DFT results

[rVV10] Ga2 In2 S1 Te3 (#156): volume = 31.9 Å³ per atom
[PET-OMAD-S (machine-learned potential)] Cd1 Cu2 Ge1 S2 Se2 (#42), -1.2% biaxial strain in the (001) plane: volume = 20.7 Å³ per atom
[rVV10] S1 Sc4 Se1 Te4 (#6): volume = 28.2 Å³ per atom
[r²SCAN] Ag1 Au1 Zr1 (#107): volume = 18.8 Å³ per atom
[PET-OMat-S (machine-learned potential)] IrRuCu2Al4 (Cmm2): volume = 13.5 Å³ per atom
[r²SCAN] Al1 As2 Ga4 P3 (#160), -3% biaxial strain in the (10-10) plane: volume = 20.4 Å³ per atom
[LAK] rocksalt tantalum monocarbide: volume = 11.3 Å³ per atom [expt.: volume = 11.04 Å³/atom (diffraction)]
[SevenNet-0 (machine-learned potential)] C4 Nb1 Ti3 (#166): volume = 10.5 Å³ per atom
[r²SCAN] Al7P2As3Sb2 (R3m), +1.5% biaxial strain in the (10-10) plane: volume = 24.4 Å³ per atom
[MACE-MPA-0 (machine-learned potential)] Hf3 N4 V1 (#47): volume = 11.1 Å³ per atom
[r²SCAN] Hf2 O8 Si1 Ti1 (#119): volume = 11.5 Å³ per atom
[DFT-LDA] Mo1 S4 Sn1 (#8): volume = 19.0 Å³ per atom
[GGA-PBEsol] Nb1 Pt2 (#71), -1.6% biaxial strain in the (001) plane: volume = 15.2 Å³ per atom [expt.: unstrained Nb1 Pt2 (Immm): volume = 15.60 Å³/atom (diffraction)]
[HSE] Hf1 Pt10 Ta1 (#12): volume = 15.6 Å³ per atom
[GGA-PBEsol] Cu2 Mg1 Se1 Si1 Te3 (#8): volume = 25.7 Å³ per atom
[GGA-PBEsol] Ga2AlAs3 (I-4m2): volume = 22.8 Å³ per atom
[HSE] Mg2Si (Fm-3m), -3.6% uniaxial strain along [001]: volume = 20.6 Å³ per atom [expt.: unstrained Mg2Si (Fm-3m): volume = 21.34 Å³/atom (diffraction)]
[GGA-PBEsol] Al3B2As5 (Imm2): volume = 18.8 Å³ per atom
[PET-MAD-S 1.6 (machine-learned potential)] Mg1 O2 Zn1 (#160), -2% biaxial strain in the (0001) plane: volume = 11.5 Å³ per atom
[r²SCAN] C2 Ge3 Si5 (#160), at 4 GPa: volume = 16.0 Å³ per atom
[GGA-PBEsol] Mo1 Nb2 Ta1 (#225): volume = 16.9 Å³ per atom
[BEEF-vdW] Cd1 Cu2 Se3 Sn1 Te1 (#8), -1.5% biaxial strain in the (010) plane: volume = 27.1 Å³ per atom
[GFN1-xTB (tight binding)] Al2 As4 B1 Ga1 (#160): volume = 20.1 Å³ per atom
[rVV10] tetragonal CHN (I4mm), at 6 GPa: volume = 9.4 Å³ per atom